## CuAu-ordered Ga2AsP [P-4m2]
DFT (PBE) results
hole effective mass (harmonic mean over directions): 0.144 m0

## BaPb3Se4 [Pm-3m]
DFT (PBEsol) results
hole effective mass (harmonic mean over directions): 0.137 m0
Hill shear modulus: 24.81 GPa
VRH-averaged elastic modulus E: 63.68 GPa
frequency of the highest optical mode at Γ in the computed cell: 169.7 cm^-1
enthalpy of mixing ΔH_mix from the Fm-3m end members BaSe and PbSe: 22.95 meV atom⁻¹
ν (Hill average): 0.283

## 2H-SnS2 [P-3m1], +1% biaxial strain in the (0001) plane
optB86b-vdW results
hole effective mass (harmonic mean over directions): 0.573 m0
elastic strain energy: 1.896 meV atom⁻¹
average in-plane normal stress (+ tensile, − compressive): 1.368 GPa

## GaAl3N4 [I-42m], -1.5% biaxial strain in the (100) plane
DFT (PBE) results
hole effective mass (harmonic mean over directions): 0.624 m0
elastic strain energy: 4.370 meV atom⁻¹
average in-plane normal stress (+ tensile, − compressive): -4.284 GPa

## rutile magnesium difluoride, +1% uniaxial strain along [001]
DFT (PBE) results
hole effective mass (harmonic mean over directions): 3.116 m0

## MgHgS2 [P-4m2], -3% uniaxial strain along [001], other dimensions held
DFT (PBEsol) results
hole effective mass (harmonic mean over directions): 0.345 m0
elastic strain energy: 4.428 meV atom⁻¹
uniaxial stress (+ tensile, − compressive): -1.990 GPa

## cubic boron monoarsenide [F-43m], at 7.5 GPa
GFN1-xTB (tight binding) results
hole effective mass (harmonic mean over directions): 0.203 m0

## GaAl2N3 [P3m1]
LDA (VWN) results
remark: doubtful
hole effective mass (harmonic mean over directions): 0.577 m0

## cubic caesium silver antimony chloride, at 6 GPa
PW91 results
hole effective mass (harmonic mean over directions): 0.317 m0

## antifluorite disodium telluride
DFT (PBEsol) results
hole effective mass (harmonic mean over directions): 0.617 m0
Hill shear modulus: 11.56 GPa
VRH-averaged elastic modulus E: 29.12 GPa
elastic stiffness constant C11: 34.35 GPa
elastic stiffness constant C12: 13.13 GPa

## InAlSb2 [P-4m2]
DFT (PBEsol) results
hole effective mass (harmonic mean over directions): 0.080 m0

## CdTe (cadmium(II) telluride), +2.4% biaxial strain in the (001) plane
PBE+D3(BJ)+SOC results
hole effective mass (harmonic mean over directions): 0.078 m0
experimental value: unstrained CdTe (F-43m): hole mass 0.72 mₑ (of the heavy hole)

## rock-salt NaF [Fm-3m], -3% uniaxial strain along [110]
DFT (PBEsol) results
hole effective mass (harmonic mean over directions): 2.267 m0
elastic strain energy: 2.741 meV atom⁻¹
uniaxial stress (+ tensile, − compressive): -2.341 GPa

## Rb3KI4 [Pm-3m]
DFT (PBE) results
hole effective mass (harmonic mean over directions): 1.201 m0
Hill shear modulus: 5.01 GPa
VRH-averaged elastic modulus E: 12.80 GPa
frequency of the highest optical mode at Γ in the computed cell: 76.79 cm^-1
enthalpy of mixing ΔH_mix from the Fm-3m end members KI and RbI: 4.617 meV atom⁻¹
ν (Hill average): 0.276

## rhombohedral potassium metaniobate [R3m], at 2 GPa
r2SCAN+rVV10 results
remark: doubtful
hole effective mass (harmonic mean over directions): 1.464 m0

## BN (boron nitride) [Fmm2], at 4 GPa
rev-vdW-DF2 results
hole effective mass (harmonic mean over directions): 0.903 m0

## KMgAs [P4/nmm]
DFT (PBEsol) results
remark: doubtful
hole effective mass (harmonic mean over directions): 0.630 m0

## wurtzite ZnO [P63mc], +2% biaxial strain in the (0001) plane, other dimensions held
DFT (PBE) results
hole effective mass (harmonic mean over directions): 0.370 m0
elastic strain energy: 8.682 meV atom⁻¹
average in-plane normal stress (+ tensile, − compressive): 5.435 GPa
experimental value: unstrained ZnO (P63mc): hole mass 0.59 m_e (overall value)

## beta-cristobalite silicon(IV) oxide [I-42d]
DFT (LDA) results
hole effective mass (harmonic mean over directions): 3.172 m0

## perovskite potassium metatantalate, -3.6% biaxial strain in the (001) plane, other dimensions held
DFT (PBEsol) results
remark: doubtful
hole effective mass (harmonic mean over directions): 1.369 m0

## ZnSiN2 (zinc silicon nitride) [R3m]
DFT (r2SCAN) results
hole effective mass (harmonic mean over directions): 0.666 m0

## B3 aluminum monophosphide, -1% biaxial strain in the (001) plane
DFT (PBE) results
hole effective mass (harmonic mean over directions): 0.355 m0

## GaAl2PSb2 [Cm], on the lattice of GaAl2AsSb2
DFT (PBEsol) results
remark: doubtful
hole effective mass (harmonic mean over directions): 0.150 m0

## Ga2AlAs3 [I-4m2]
revPBE+D3(BJ) results
hole effective mass (harmonic mean over directions): 0.136 m0

## AlB2N2P [I-4m2], +2.4% biaxial strain in the (001) plane, other dimensions held
DFT (LDA) results
hole effective mass (harmonic mean over directions): 0.406 m0
elastic strain energy: 16.20 meV atom⁻¹
average in-plane normal stress (+ tensile, − compressive): 11.28 GPa

## tetragonal BaO2 [I4/mmm], at 10 GPa
PBE+D3(BJ) results
hole effective mass (harmonic mean over directions): 2.740 m0

## InAl3As4 [P-43m]
DFT (PBEsol) results
hole effective mass (harmonic mean over directions): 0.209 m0

## frankdicksonite (barium difluoride), at 2.5 GPa
LDA (VWN) results
remark: doubtful
hole effective mass (harmonic mean over directions): 3.285 m0

## cubic zinc thioindate [Fd-3m], on the lattice of CdIn2S4
DFT (LDA) results
hole effective mass (harmonic mean over directions): 0.983 m0

## Sr3Ga3Si2GeH3 [R3]
DFT (PBEsol) results
remark: doubtful
hole effective mass (harmonic mean over directions): 0.416 m0

## LiAg3Cl4 [Pm-3m]
DFT (PBEsol) results
hole effective mass (harmonic mean over directions): 0.692 m0
Hill shear modulus: 10.24 GPa
VRH-averaged elastic modulus E: 28.82 GPa
frequency of the highest optical mode at Γ in the computed cell: 198.5 cm^-1
enthalpy of mixing ΔH_mix from the Fm-3m end members AgCl and LiCl: 16.02 meV atom⁻¹
ν (Hill average): 0.407

## rock-salt strontium monotelluride [Fm-3m], +1.6% biaxial strain in the (001) plane
GLLB-SC results
hole effective mass (harmonic mean over directions): 0.423 m0